Ga<sub>2</sub>SbF (P-6m2, hexagonal) by rev-vdW-DF2 -> cell length a 3.644 Å, cell parameter along the c axis 17.36 Å, D<sub>calc</sub> 4.662 g cm⁻³, mean distance to the closest neighbouring atom 2.437 Å
NdTaO4 (P2/c), +2% biaxial strain in the (010) plane by PBEsol -> cell length a 5.312 Å, b lattice parameter 5.431 Å, cell parameter along the c axis 5.491 Å, D<sub>calc</sub> 8.221 g cm⁻³, mean distance to the closest neighbouring atom 2.009 Å, shortest center-to-vertex distance in the Ta coordination polyhedron 1.883 Å; vs experimental value: NdTaO4 (P2/c): a = 5.24 Å (on the paper's own axes)
Ba4CoMoO8 (Cmmm) by PBE+U -> cell length a 5.808 Å, b lattice parameter 13.31 Å, cell parameter along the c axis 5.813 Å
PtPd<sub>2</sub>NiSi<sub>4</sub> (Pm, monoclinic), (001)-plane biaxial strain: -1.5% by PBEsol -> cell length a 5.362 Å, b lattice parameter 3.413 Å, cell parameter along the c axis 6.016 Å, D<sub>calc</sub> 8.734 g cm⁻³, mean distance to the closest neighbouring atom 2.365 Å, shortest center-to-vertex distance in the Ni coordination polyhedron 2.337 Å